| Compound | Space group | System | lab value | Theory | Volume [Å³ per atom] |
|---|---|---|---|---|---|
| monoclinic ordered In0.25Al0.75Sb | Pm, #6 | - | - | PET-MAD-S 1.6 (machine-learned potential) | 30.8 |
| hexagonal BaZrS3 | P63/mmc, #194 | - | - | PET-OMat-S (machine-learned potential) | 26.0 |
| tetragonal GeBi2Te4 | I-4m2, #119 | - | GeBi2Te4 (R-3m): volume = 29.61 Å³/atom (diffraction) | LDA | 32.1 |
| tetragonal ordered Sn0.25Ge0.75 | P-4m2, #115 | +2% [110] uniaxial strain | - | LDA | 25.2 |
| Pd | I4/mmm | - | Pd (Fm-3m): volume = 14.71 Å³/atom (diffraction) | GFN1-xTB (tight binding) | 15.8 |
| monoclinic HfPbGeSiO8 | P2, #3 | - | - | PBEsol | 10.6 |
| NbReS2Se2 | P-6m2 | +2% uniaxial strain along [1-100] | - | r2SCAN+D3(BJ) | 20.1 |
| hexagonal PdSb | P63/mmc, #194 | initially wurtzite | - | PBE | 25.3 |
| tetragonal GeSb2Te4 | I-4m2, #119 | - | - | PBEsol | 30.7 |
| MgHgH3F | Amm2 | - | - | PW91 | 12.2 |
| rhombohedral ordered Sn0.25Si0.25Ge0.5 | R3m, #160 | biaxial ε∥ = +3%, (0001) plane | - | GFN1-xTB (tight binding) | 26.4 |
| trigonal YScInN3 | P3m1, #156 | biaxial ε∥ = -3%, (0001) plane | - | PET-OMAD-S (machine-learned potential) | 12.1 |
| KBiO2 | R-3m | - | KBiO2 (C2/c): volume = 18.92 Å³/atom (diffraction) | MACE-MPA-0 (machine-learned potential) | 18.2 |
| tetragonal K2TaNbO6 | P4/mmm, #123 | biaxial ε∥ = +1%, (110) plane | - | PBEsol | 12.9 |
| InGa2AlO6 | Cm | -2% uniaxial strain along [100] | - | SevenNet-l3i5 (machine-learned potential) | 11.4 |
| trigonal Ga2NP | P3m1, #156 | - | - | rVV10 | 16.4 |